| compound | symmetry | case | expt. | method | remark | result |
|---|---|---|---|---|---|---|
| O12Se4TeTi | #2 | - | - | sX-LDA | - | calculated minimum vertical band gap 3.038 eV |
| C5HfNbTa2Zr | #44 | +3% biaxial strain in the (001) plane | - | DFT-PBEsol | - | volume 12.0 Å3/atom |
| Al3ErPt4Sr2 | #115 | - | - | DFT-PBEsol | - | volume 20.8 Å3/atom |
| Ba6NiMn | P-31c | - | - | PBEsol+SOC | not the ground state | magnetization M 0.41 μ_B/atom |
| CdSnTe2 | #123 | on the lattice of PbSnTe2 | - | DFT-PBEsol | - | θD from elastic constants 177.0 K |
| O6PbSn2Sr | #121 | -1.5% biaxial strain in the (100) plane | - | DFT-HSE06 | - | cell parameter along the c axis 8.112 Å; volumetric mass density 7.969 g/cm³; mean NN distance 2.147 Å; minimum distance from Sn to its nearest neighbors 2.028 Å; longest Sn–neighbour distance in the first coordination sphere 2.052 Å; perpendicular strain ε⊥ along the (100) normal 1.252 % |
| C2H6Zn | P21/c | at 4 GPa | - | HSE06+D3 | - | calculated band-gap energy 5.18 eV |
| U3O8 | P-62m | - | U3O8 (Amm2): band gap 1.89 eV (film, UV-vis spectroscopy) | HSE12s | doubtful | calculated band-gap energy 0.00 eV |
| Pt2S3Se3Ti | #146 | - | - | r²SCAN+rVV10 | - | reciprocal of the direction-averaged inverse hole effective mass 1.151 mₑ |
| Sr4Ti3O10 | I4/mmm | at 9 GPa | - | DFT-PBEsol | - | me* 0.57 mₑ |
| C5H4N2O3S2 | #2 | at 1 GPa | C5H4N2O3S2 (P-1) at ambient pressure: volume 11.38 Å³/atom (293 K, diffraction) | r²SCAN+D3(BJ) | - | volume 10.3 Å3/atom |
| Mo2Se8TaW | #156 | - | - | rVV10 | - | frequency of the lowest Γ-point optical mode (negative values denote imaginary frequencies) 14.51 cm-1 |
| AsF5Fr2O | #107 | -1.6% uniaxial strain along [110] | - | DFT-HSE06 | - | calculated band-gap energy 5.18 eV |
| Heusler Co2MnSn | - | +1% biaxial strain in the (111) plane | unstrained Co2MnSn (Fm-3m): saturation moment per atom 1.27 μB (saturation magnetisation) | BLYP | - | magnetization M 1.25 μ_B/atom |
| Ge3MoRu4 | #139 | - | - | DFT-r2SCAN | - | formation enthalpy -0.08 eV per atom |
| GeS4Sc2 | #227 | on the lattice of Sc2GeSe4 | - | DFT-PBEsol | - | Poisson's ratio (Voigt–Reuss–Hill average) 0.361; isotropic aggregate VP 4.373 km/s; vt (polycrystal) 2.038 km/s; θD from elastic constants 233.5 K |